Simulation summary

monoclinic ordered MoS0.5Se1.5 (P2_1/m), atomically thin sheet, 1L | HSE06@PBE | calculated E_gap: 2.13 eV
NaCl-type BaO, (110) slab, slab thickness = 7.8 Å | GGA-PBE | calculated E_gap: 1.60 eV [experimental value: bulk BaO (Fm-3m): band gap 3.95 eV]
CdCl2 (R-3m) | LDA (VWN) | calculated E_gap: 3.12 eV [experimental value: band gap 6.4 eV (single crystal, near-normal-incidence reflectance)]
tetragonal tantalum boride (Ta3B2) (P4/mbm), (100) slab, slab thickness = 12.4 Å | GGA-PBE | calculated E_gap: 0.00 eV
orthorhombic MgGeO2 (Pnma), (001) slab, slab thickness = 5.0 Å | r2SCAN meta-GGA | calculated E_gap: 3.34 eV
tetragonal PbYPS (P4/mmm), (110) slab, slab thickness = 5.8 Å | GGA-PBE | calculated E_gap: 0.32 eV
orthorhombic SiO2 (C222_1), (110) slab, slab thickness = 12.9 Å | HSE06@PBE | calculated E_gap: 4.16 eV [experimental value: bulk SiO2 (hexagonal, P3121): band gap 8.9 eV (direct)]
cubic sodium iodide (NaI) (Fm-3m) | HSE06 hybrid DFT | calculated E_gap: 4.71 eV [experimental value: band gap 5.9 eV (rock salt, mostly low-temperature values)]
D022-Ga3Ti, (100) slab, slab thickness = 3.8 Å | GGA-PBEsol | calculated E_gap: 0.00 eV [experimental value: bulk Ga3Ti (tetragonal, I4/mmm): band gap 0 eV (a metal, no gap)]
scheelite HfGeO4, (001) slab, slab thickness = 10.6 Å | GGA-PBE | calculated E_gap: 3.55 eV
HfZrO4 (Pmmn), (100) surface, 7.1 Å film | PBE0@PBE | calculated E_gap: 6.14 eV
3R-CaSi2 (R-3m), (10-11) surface, 16.1 Å film | GGA-PBEsol | calculated E_gap: 0.00 eV [experimental value: bulk CaSi2 (3-layer polytype, R-3m): band gap 0 eV (metallic, no gap)]
HfTiO4 (Pc) | GGA-PBE | calculated E_gap: 2.80 eV [experimental value: HfTiO4 (orthorhombic, Pbcn): optical gap 3.42 eV (nanostructure, nanocrystalline sputtered film, allowed indirect transition, optical transmission)]
monoclinic tantalum niobium oxide (TaNbO5) (Cm), (010) slab, slab thickness = 5.8 Å | GGA-PBEsol | calculated E_gap: 2.43 eV
tetragonal ordered MgSn0.5Si0.5N2 (I-4), (100) slab, slab thickness = 4.7 Å | HSE06 hybrid DFT | calculated E_gap: 1.83 eV
triclinic ordered Sb2Se1.5Te1.5 (P1) | HSE06+D3(BJ) | calculated E_gap: 0.37 eV [experimental value: Sb2Se1.5Te1.5 (alloy): optical gap 0.09 eV (optical properties)]
zinc-blende Si0.5Ge0.5 (F-43m), (110) slab, 15.7 Å layer with hydrogen surface passivation | HSE06@PBE | calculated E_gap: 1.43 eV [experimental value: Si0.5Ge0.5 (alloy, amorphous): optical gap 1.43 eV (film, hydrogenated a-Si,Ge:H, about 50 at.% Ge, magnetron sputtered, Tauc plot)]
monoclinic Ag2CO3, (001) slab, slab thickness = 4.9 Å | GGA-PBEsol | calculated E_gap: 1.50 eV [experimental value: bulk Ag2CO3 (monoclinic, P21/m): band gap 2.5 eV]
cubic ordered ZnTe0.25S0.75 (P-43m) | GGA-PBEsol | calculated E_gap: 1.18 eV
rhombohedral tin zinc telluride (SnZnTe2) (R3m) | DFT-LDA | calculated E_gap: 0.25 eV
rhombohedral BiSbI6 (R3) | HSE06 hybrid DFT | calculated E_gap: 2.74 eV
B20 CrSi, (001) slab, slab thickness = 6.8 Å | DFT-LDA (remark: doubtful) | calculated E_gap: 0.00 eV [experimental value: bulk CrSi (P213): band gap 0 eV (metallic, no gap)]
trigonal ordered Mg0.5Zn0.5O (P3m1), (11-20) slab, slab thickness = 4.9 Å | HSE06@PBE | calculated E_gap: 3.87 eV [experimental value: Mg0.5Zn0.5O (alloy): band gap 4.5 eV (film)]
tetragonal ordered Hf0.25Ti0.75O2 (I-42m) | GLLB-SC | calculated E_gap: 4.57 eV